Computed values

WRu3CoSi5 in P4mm, +1.2% biaxial strain in the (001) plane by r²SCAN → cell volume per atom 12.5 Å³/atom
BiTaO₄ in Cmcm by PET-MAD-S 1.6 (machine-learned potential) → cell volume per atom 17.6 Å³/atom; vs observed: BiTaO4 (Pnna): volume 13.72 Å³/atom (diffraction)
Mn₅Fe₄Pd in P4/mmm by PBEsol → cell volume per atom 11.4 Å³/atom
ordered In₀.₇₅Ga₀.₂₅P₀.₂₅As₀.₇₅ in P3m1, -1.5% biaxial strain in the (0001) plane by PBEsol → cell volume per atom 25.6 Å³/atom
HfZr₄C₄As in I4/mmm by SevenNet-l3i5 (machine-learned potential) → cell volume per atom 14.5 Å³/atom
TiMo₂Al₂ in P4/mbm by r²SCAN → cell volume per atom 15.5 Å³/atom
Sr3ZnO4 in Pm-3m by MACE-MPA-0 (machine-learned potential) → cell volume per atom 16.0 Å³/atom
La₂AsN in P4/mmm by PBEsol → cell volume per atom 23.8 Å³/atom